Crystal  Symmetry  Case  expt.  Theory  Mean atomic volume [Å³/atom]
Fe2CoNiB4  No. 6  (100)-plane biaxial strain: -1.5%  -  PBEsol  7.5
MnFePtNi  No. 47  -3% uniaxial deformation along [001]  -  MACE-MPA-0 (machine-learned potential)  13.1
ordered Sn0.25Si0.25Ge0.5  No. 160  (0001)-plane biaxial strain: -0.8%  -  MACE-MPA-0 (machine-learned potential)  25.0
In5Ga3Te3Se5  No. 8  -  -  SevenNet-l3i5+D3(BJ) (machine-learned potential)  30.1
ZrO2  No. 29  (001)-plane biaxial strain: +1%  unstrained ZrO2 (Pca21): volume 11.28 Å³/atom (diffraction)  PBEsol  11.4
cubic SrNbO3  -  (001)-plane biaxial strain: -1.2%  unstrained SrNbO3 (Pnma): volume 13.07 Å³/atom (diffraction)  PBE  13.2
MnP-type NiSi  -  at 5 GPa  NiSi (Pnma) at ambient pressure: volume 12.15 Å³/atom (diffraction)  PET-OMAD-S (machine-learned potential)  11.5
BaCaRu2O6  No. 123  at 10 GPa  -  r2SCAN  11.8
cubic CsPbBr3  -  -  volume 40.45 Å³/atom (diffraction)  PBE  43.1
SrHfRu4Si4  C2/m  +1.6% biaxial strain in the (010) plane  -  PET-MAD-S 1.6 (machine-learned potential)  16.6
CSi7  No. 38  (100)-plane biaxial strain: +1.2%  -  MACE-MPA-0 (machine-learned potential)  18.0
VTaNb2N4  R-3m  -  -  MACE-MPA-0 (machine-learned potential)  10.5
Ag2CuSn  No. 25  at 15 GPa  -  PBE  15.8
Ga3Al2InSb6  No. 8  +1.6% uniaxial deformation along [100]  -  PBEsol  23.6
Si2GeSn  P-4m2  -1.2% biaxial strain in the (001) plane  -  PBE  24.7
ordered Ge0.125Si0.875C  No. 156  -0.75% uniaxial deformation along [0001]  -  PBE  10.6
SnVGe2  No. 115  -  -  vdW-DF-cx  26.2
ordered HgSe0.75S0.25  No. 215  (001)-plane biaxial strain: +2.4%  -  Stillinger-Weber (force field)  27.9
ordered In0.5Ga1.5O3  No. 8  (100)-plane biaxial strain: -2.4%  -  GFN1-xTB (tight binding)  12.2
EuSrO2  P4/mmm  -  -  PET-OMat-S (machine-learned potential)  17.1
PdNi3Ag2Sn2  No. 6  (010)-plane biaxial strain: -0.75%  -  SevenNet-0 (machine-learned potential)  15.5
EuAu2Sn  No. 225  (110)-plane biaxial strain: -2.4%  -  PBEsol  21.3
GaAs  -  -  volume 22.59 Å³/atom (diffraction)  r2SCAN  22.8
RbTiSSe  No. 25  -  -  SevenNet-0 (machine-learned potential)  31.9
filled skutterudite NdFe4Sb12  -  -  -  PBE  22.8
Ir  -  -  volume 14.15 Å³/atom (diffraction)  PBE  14.4
Mo3Ru5  No. 25  (001)-plane biaxial strain: -1.5%  -  r2SCAN  14.1
ordered Hf0.25Ti0.75O2  No. 10  (001)-plane biaxial strain: -0.5%  -  PBE  11.1
ordered Ge0.25Si0.75O2  No. 160  -  -  PBEsol  18.0
TaSnPt2Te8  No. 10  (001)-plane biaxial strain: +0.75%  -  rev-vdW-DF2  28.0
VTaSe4  No. 65  -  -  PBE  22.9
Hg2Zn2S3Se  P3m1  -  -  PBE+D3  23.5